First-principles data

[r²SCAN] SrTl (Pm-3m): volume = 33.6 Å³/atom; vs measured: volume 32.92 Å³/atom (diffraction)
[PET-OMat-S (machine-learned potential)] PbGa2O4 (Cc), ε_biax = +1.5% in the (001) plane: volume = 16.2 Å³/atom; vs measured: unstrained PbGa2O4 (P1): volume 15.07 Å³/atom (diffraction)
[r²SCAN] K3NaSe2O6 (P-3): volume = 17.1 Å³/atom
[rigid-ion Morse (force field)] m-zirconium oxide, ε_biax = +3% in the (001) plane: volume = 12.2 Å³/atom; vs measured: unstrained ZrO2 (P21/c): volume 11.88 Å³/atom (diffraction)
[GGA-PBE] HfZrIrP (Pm): volume = 18.0 Å³/atom
[PBE+D3(BJ)] CuAu-ordered GaAs0.5Sb0.5 (P-4m2): volume = 25.9 Å³/atom
[MACE-MPA-0 (machine-learned potential)] AsSi2TaO8 (I-4m2): volume = 10.9 Å³/atom
[SevenNet-0 (machine-learned potential)] HfSn2SiO8 (Pmmm): volume = 11.5 Å³/atom
[r2SCAN+D3(BJ)] In3GaTe2Se2 (P3m1): volume = 31.4 Å³/atom
[r²SCAN] HfNbC2 (P4/mmm): volume = 11.8 Å³/atom
[PET-OMat-S (machine-learned potential)] argutite (germanium oxide), at a pressure of 7.5 GPa: volume = 9.4 Å³/atom; vs measured: GeO2 (P42/mnm) at ambient pressure: volume 9.20 Å³/atom (diffraction)
[LDA] HfSi3C2Ge2 (P3m1): volume = 16.5 Å³/atom
[r²SCAN] Zr2CSe MAX phase (P63/mmc): volume = 16.5 Å³/atom
[LDA] In3GaSb4 (P-43m): volume = 32.2 Å³/atom
[PET-OMAD-S (machine-learned potential)] ordered Cd0.25Zn0.75S (P3m1): volume = 20.5 Å³/atom
[GGA-PBEsol] Mg3PAs (Cmme): volume = 22.8 Å³/atom
[GGA-PBE] TaCr5N6 (C2/m): volume = 8.6 Å³/atom
[LDA] CeYCo4Si4 (C2/m), ε_biax = -2% in the (001) plane: volume = 13.8 Å³/atom
[r²SCAN] TiNb2Mo5 (Cm), ε_biax = -0.8% in the (001) plane: volume = 16.1 Å³/atom
[GGA-PBEsol] ZrHfO4 (I-4m2): volume = 14.1 Å³/atom
[GGA-PBEsol] Sc2LuAlO6 (P-6m2), at a pressure of 6 GPa: volume = 11.5 Å³/atom
[MACE-MPA-0 (machine-learned potential)] HfMn2 (P63/mmc): volume = 14.2 Å³/atom; vs measured: volume 14.79 Å³/atom (diffraction)
[SevenNet-l3i5 (machine-learned potential)] W2MoSi6 (C2/m), +2.4% [001] uniaxial strain: volume = 13.7 Å³/atom
[LAK] Pb2Hg3S4Se (Imm2): volume = 31.9 Å³/atom